DFT results

Compound; Space group; System; Functional; net magnetic moment μ [μB/atom]; measured
MnPt3; -; (111)-cut slab, thickness ~9 Å, Ta replacing the outermost Mn atoms; DFT-PBE; 0.56; -
TaTi3; No. 225; -; DFT-PBE; 0.30; -
Fe3Ni2Pt; No. 65; (100) face, film thickness 5.5 Å; DFT-PBE; 1.79; -
NbS6SnV; No. 8; freestanding sheet, 1-layer; DFT-r2SCAN; 0.21; -
1T-CrTe2; P-3m1; -; PW91; 0.82; saturation moment per atom = 0.5667 μB
CoRh; No. 187; -; DFT-PBE; 1.25; -
CoRu; No. 166; (11-20) face, film thickness 7.7 Å; DFT-r2SCAN; 1.09; -
CoFe3Ni2; No. 12; (010) face, film thickness 7.2 Å; DFT-PBEsol; 1.90; -
CaCoFeMg9; No. 187; -; revPBE; 0.25; -
Co; No. 225; (110) face, film thickness 3.7 Å; r2SCAN+rVV10; 1.94; -
VCrCl6; R3; -; DFT-PBE; 0.62; -
BaO6RuSrZr; No. 216; -; DFT-PBEsol; 0.20; -